NiPtCoMn (Pmmm, no. 47)
functional: LDA
remark: doubtful: it includes the strain energy of another functional's geometry
formation energy: 0.02 eV/atom

PbSr2GeO4 (Pmm2, no. 25)
functional: r²SCAN
volume: 20.6 Å³/atom

GaInS2 (R3m, no. 160), +0.5% uniaxial strain along [0001]
functional: HSE06+D3(BJ)
calculated band gap: 1.98 eV

Ca2HgZn3O6 (P3m1)
functional: MACE-MPA-0 (machine-learned potential)
volume: 15.2 Å³/atom

VWNb2C4 (Cm, no. 8)
functional: r²SCAN
phonon-limited resistivity at 300 K: 97.3 μΩ cm

CuZrSi (P-6m2, no. 187)
functional: SevenNet-0 (machine-learned potential)
bulk modulus: 124 GPa

HgCuAgGeSe4 (I-4, no. 82)
functional: PET-OMAD-S (machine-learned potential)
lowest optical phonon at the zone centre (negative if imaginary): 28.17 cm⁻¹
mean lattice thermal conductivity at 300 K: 0.815 W/(m K)
lattice thermal conductivity across the c axis at 300 K: 0.846 W/(m K)
lattice thermal conductivity along the c axis at 300 K: 0.755 W/(m K)
mean lattice thermal conductivity at 300 K with a single isotope of each element: 0.819 W/(m K)

Mo3Te5Se (R3, no. 146)
functional: r2SCAN+rVV10
hole mass (harmonic mean over directions): 0.658 m_e
shear modulus (Hill average): 23.47 GPa
Young's modulus (Hill average): 58.50 GPa
elastic constant C11: 132.3 GPa
elastic constant C12: 30.09 GPa

Nb2NiAl3 (R-3m)
functional: GGA-PBEsol
formation energy: -0.50 eV/atom

NiCN2 (R-3m), -1.5% biaxial strain in the (0001) plane
functional: MACE-MPA-0 (machine-learned potential)
highest zone-centre vibration of the computed cell: 1965 cm⁻¹
energy relative to the unstrained cell: 2.894 meV/atom
mean in-plane stress, positive in tension: -3.296 GPa

NbTaSnO6 (Cm, no. 8), -0.5% biaxial strain in the (001) plane
functional: HSE
lattice constant a: 9.899 Å
lattice constant b: 3.820 Å
lattice constant c: 7.761 Å
density: 5.993 g/cm³
mean distance to the nearest neighbour: 1.893 Å
shortest distance from Sn to its first shell of neighbours: 2.155 Å

NaLiBe2As2 (P-3m1)
functional: GGA-PBEsol
formation energy: -0.41 eV/atom

zinc pyroarsenate (C2/m, no. 12)
functional: PBEsol0
calculated smallest direct gap: 5.042 eV

AgAuCl6 (R-3, no. 148)
functional: GGA-PBEsol
calculated smallest direct gap: 0.395 eV

A15 AuZr3 (Pm-3n, no. 223)
functional: PET-OMat-S (machine-learned potential)
volume: 21.2 Å³/atom
observed: volume = 20.64 Å³/atom (diffraction)

RhPt2Sn (P4/mmm), +2.4% uniaxial strain along [110], other dimensions held
functional: PET-OMat-S (machine-learned potential)
energy relative to the unstrained cell: 8.722 meV/atom
uniaxial stress, positive in tension: 6.601 GPa

dicobalt silicide (Fm-3m, no. 225), -1% biaxial strain in the (001) plane
functional: r2SCAN+rVV10
volume: 11.7 Å³/atom
observed: unstrained Co2Si (Pnma): volume = 10.89 Å³/atom (diffraction)

Rb4AuCl3 (Pm-3m), on the lattice of K4AuCl3
functional: HSE
calculated band gap: 4.06 eV

Sb4BNAs4 (I-4, no. 82)
functional: r²SCAN
remark: without LO-TO splitting
highest zone-center phonon frequency: 609 cm-1

SnZrHfS6 (Cm, no. 8)
functional: r2SCAN+rVV10
mean electron effective mass: 0.58 m_e

ZnSe (P3m1)
functional: GGA-PBEsol
remark: without LO-TO splitting
highest zone-center phonon frequency: 245 cm-1
observed: ZnSe (zincblende, F-43m): highest zone-centre phonon = 207 cm⁻¹ (Raman scattering)

Ga4In3P6As (R3m, no. 160)
functional: r²SCAN
hole mass (harmonic mean over directions): 0.211 m_e

BTaO4 (F-43m)
functional: GGA-PBEsol
bulk modulus: 137 GPa

IrAlLi2O4 (P2/m, no. 10), +2% biaxial strain in the (100) plane
functional: DSH
calculated band gap: 4.95 eV